Computed values

* Rh2Co12NiPt (I4/mmm): PET-OMat-S (machine-learned potential) cell volume per atom 11.7 Å3/atom
* L12 titanium trialuminide (Pm-3m): r²SCAN cell volume per atom 15.5 Å3/atom
* Ti3TaN (Pm-3m): SevenNet-l3i5 (machine-learned potential) cell volume per atom 14.6 Å3/atom
* ScRu2CoGa4 (R-3m): PET-OMat-S (machine-learned potential) cell volume per atom 14.5 Å3/atom
* Zr3Mo2 (I4/mmm): GGA-PBEsol (remark: doubtful: it relaxed to a cell whose proportions differ from the given one's by over 8%) cell volume per atom 18.9 Å3/atom
* Ca2Pd3Sb2 (C2/m): r²SCAN cell volume per atom 21.8 Å3/atom
* AgSn4Se5 (I4/m): MACE-MPA-0 (machine-learned potential) cell volume per atom 26.0 Å3/atom
* KTlTe2 (I4/mcm): r²SCAN cell volume per atom 35.7 Å3/atom
* Cu4Si2SeS5 (Cm): r²SCAN cell volume per atom 18.0 Å3/atom
* LaHO2 (P21/m): HSE cell volume per atom 13.4 Å3/atom
* Ga2Al2B2As5P (C2): GGA-PBEsol (remark: doubtful: it relaxed to a cell whose proportions differ from the given one's by over 8%) cell volume per atom 19.1 Å3/atom
* AgAl (Pm-3m): DFT-LDA cell volume per atom 15.8 Å3/atom [expt.: AgAl (R-3m): volume = 17.18 Å³/atom (diffraction)]
* MgHg2S3 (Cmc21): GGA-PBEsol cell volume per atom 24.3 Å3/atom
* HfZrTaTe4Se2 (Cm): rVV10 cell volume per atom 28.6 Å3/atom
* Hf3CoPt2Ge3 (Amm2): r²SCAN cell volume per atom 16.1 Å3/atom
* Sc3Pt2Ga3 (P-62m): MACE-MPA-0 (machine-learned potential) cell volume per atom 18.6 Å3/atom
* Ta3TiVC5 (I4mm): PET-OMAD-S (machine-learned potential) cell volume per atom 10.4 Å3/atom
* Nb3Ru3GeSi2 (P-62m): N12 cell volume per atom 14.8 Å3/atom
* BaMgAuGe2 (F222): r²SCAN cell volume per atom 23.1 Å3/atom
* Na3LiS4 (C222): MACE-MPA-0 (machine-learned potential) cell volume per atom 26.6 Å3/atom
* B2InP2As (Pmm2): r²SCAN cell volume per atom 16.3 Å3/atom
* zincblende cadmium selenide: r²SCAN cell volume per atom 28.8 Å3/atom [expt.: CdSe (P63mc): volume = 28.05 Å³/atom (diffraction)]
* Bi2TeSeS (C2/m): PET-MAD-S 1.6+D3(BJ) (machine-learned potential) cell volume per atom 29.6 Å3/atom
* InB2As3 (Imm2): PET-OMat-S (machine-learned potential) cell volume per atom 18.0 Å3/atom
* HgZnSSe (R3m): PET-OMAD-S (machine-learned potential) cell volume per atom 23.7 Å3/atom
* Pt3Cu (P4/mmm): GGA-PBEsol cell volume per atom 14.2 Å3/atom
* γ′-Pt3Al: MACE-MPA-0 (machine-learned potential) cell volume per atom 15.1 Å3/atom
* Mo3SiGe5 (C2): vdW-DF3-opt1 cell volume per atom 14.8 Å3/atom
* Mn2Fe5Co (P3m1): MACE-MPA-0 (machine-learned potential) cell volume per atom 10.5 Å3/atom
* Ba3SrO4 (Amm2): HSE (remark: doubtful: two programs disagree under PBEsol) cell volume per atom 26.0 Å3/atom
* Zn2SnGeO6 (R3): rigid-ion Morse (force field) cell volume per atom 10.2 Å3/atom
* MnPtGe (P-6m2): r²SCAN cell volume per atom 15.5 Å3/atom